Computed values

AsN6PZn4 (Cm, no. 8) | DFT-r2SCAN (remark: without LO-TO splitting) | highest zone-center phonon: 949 cm⁻¹
alpha-PbO (P4/nmm) | r2SCAN+rVV10 (remark: without LO-TO splitting) | highest zone-center phonon: 419 cm⁻¹
HfSeH2 (Pmn21) | DFT-HSE06 (remark: without LO-TO splitting) | highest zone-center phonon: 1451 cm⁻¹
Ca2HgTe4Zn (R3m, no. 160) | DFT-r2SCAN (remark: without LO-TO splitting) | highest zone-center phonon: 231 cm⁻¹
AsBiMg2Sr (P3m1, no. 156), on the lattice of CaMg2AsBi | DFT-PBEsol (remark: without LO-TO splitting) | highest zone-center phonon: 272 cm⁻¹
SrCaAuSb (F-43m), -0.75% uniaxial strain along [100] | DFT-r2SCAN (remark: without LO-TO splitting) | highest zone-center phonon: 152 cm⁻¹
Hf2W3 (R-3m, no. 166), on the lattice of Ti2W3 | DFT-PBEsol (remark: without LO-TO splitting) | highest zone-center phonon: 210 cm⁻¹
Au4BaPt (Cmmm, no. 65), at 4 GPa | DFT-HSE06 (remark: without LO-TO splitting) | highest zone-center phonon: 182 cm⁻¹
Bi2SSeTe (P2/m, no. 10) | DFT (LDA) (remark: without LO-TO splitting) | highest zone-center phonon: 207 cm⁻¹
Hf2SSe2Te (P3m1) | rev-vdW-DF2 (remark: without LO-TO splitting) | highest zone-center phonon: 293 cm⁻¹
AlC2Nb4Ti (P-6m2, no. 187) | MACE-MPA-0 (machine-learned potential) (remark: without LO-TO splitting) | highest zone-center phonon: 535 cm⁻¹
Be3Hg2Te6Zn (P3m1, no. 156) | DFT-PBEsol (remark: without LO-TO splitting) | highest zone-center phonon: 484 cm⁻¹
Ag2CeCl6Cs (R3, no. 146) | DFT-PBEsol (remark: without LO-TO splitting) | highest zone-center phonon: 253 cm⁻¹
Na3P2SbSr3 (P-62m, no. 189) | DFT-r2SCAN (remark: without LO-TO splitting) | highest zone-center phonon: 219 cm⁻¹
τ-AlMn (P4/mmm, no. 123), -1% uniaxial strain along [100] | BEEF-vdW (remark: without LO-TO splitting) | highest zone-center phonon: 331 cm⁻¹
Hg2MgSe2Te (Imm2, no. 44) | PET-OMat-S (machine-learned potential) (remark: without LO-TO splitting) | highest zone-center phonon: 265 cm⁻¹
Cu2Ga3Ta (P4/mmm, no. 123) | DFT-PBEsol (remark: without LO-TO splitting) | highest zone-center phonon: 208 cm⁻¹
CoNi2 (I4/mmm, no. 139), +1% biaxial strain in the (001) plane | EAM (force field) (remark: without LO-TO splitting) | highest zone-center phonon: 263 cm⁻¹
GeZn3Zr2 (Pmm2, no. 25) | DFT-PBEsol (remark: without LO-TO splitting) | highest zone-center phonon: 275 cm⁻¹
BiIn4Sb3 (Amm2, no. 38) | DFT-PBEsol (remark: without LO-TO splitting) | highest zone-center phonon: 169 cm⁻¹
Ba2MgO3 (P-3m1, no. 164) | PBEsol+D3(BJ) (remark: without LO-TO splitting) | highest zone-center phonon: 490 cm⁻¹
As2AuGe (C2/m, no. 12), +3% biaxial strain in the (100) plane | DFT-PBEsol (remark: without LO-TO splitting) | highest zone-center phonon: 224 cm⁻¹
rhombohedral MoS2 | DFT (LDA) (remark: without LO-TO splitting) | highest zone-center phonon: 471 cm⁻¹; vs measured: MoS2 (P63/mmc): highest zone-centre phonon = 470 cm⁻¹ (300 K, infrared reflectivity)
CGe3Si2Sn2 (Pmm2, no. 25) | PET-OMat-S (machine-learned potential) (remark: without LO-TO splitting) | highest zone-center phonon: 479 cm⁻¹
IKO6Pt (P312, no. 149) | DFT-r2SCAN (remark: without LO-TO splitting) | highest zone-center phonon: 669 cm⁻¹
CuPtZr6 (Pm-3, no. 200) | MACE-MPA-0 (machine-learned potential) (remark: without LO-TO splitting) | highest zone-center phonon: 181 cm⁻¹
CoPtSe4 (P2/m, no. 10), +3% uniaxial strain along [010] | rVV10 (remark: without LO-TO splitting) | highest zone-center phonon: 252 cm⁻¹
open-framework Si (Si24), +1% biaxial strain in the (010) plane, other dimensions held | GFN1-xTB (tight binding) (remark: without LO-TO splitting) | highest zone-center phonon: 457 cm⁻¹; vs measured: unstrained Si (diamond cubic, Fd-3m): highest zone-centre phonon = 520 cm⁻¹ (single crystal, micro-Raman)
Ag2HgSiO4 (Pmn21) | MACE-MPA-0 (machine-learned potential) (remark: without LO-TO splitting) | highest zone-center phonon: 787 cm⁻¹
Al2OTi6 (Fm-3m, no. 225) | DFT-HSE06 (remark: without LO-TO splitting) | highest zone-center phonon: 481 cm⁻¹
ZrAuIn (F-43m) | DFT (LDA) (remark: without LO-TO splitting) | highest zone-center phonon: 183 cm⁻¹
P2Ru2Y (I4/mmm, no. 139), +1.12% shear strain between [100] and [001] | DFT-PBEsol (remark: without LO-TO splitting) | highest zone-center phonon: 437 cm⁻¹